DFT results

PET-OMat-S (machine-learned potential) predicts that GeSi3 [P3m1] (-2% biaxial strain in the (10-10) plane) (remark: without LO-TO splitting) has an ω_max(Γ) of 497 cm^-1. In the lab, Si0.75Ge0.25 (diamond-type random alloy, Fd-3m) shows a highest zone-centre phonon of 502 cm⁻¹ (film, 300 K, Raman scattering).
DFT (PBEsol) gives delafossite copper(I) aluminate [R-3m] (+1.6% biaxial strain in the (0001) plane, other dimensions held) (remark: without LO-TO splitting) an ω_max(Γ) of 734 cm^-1. Experiment gives unstrained CuAlO2 (rhombohedral delafossite, R-3m) a highest zone-centre phonon of 767.2 cm⁻¹ (Raman spectroscopy).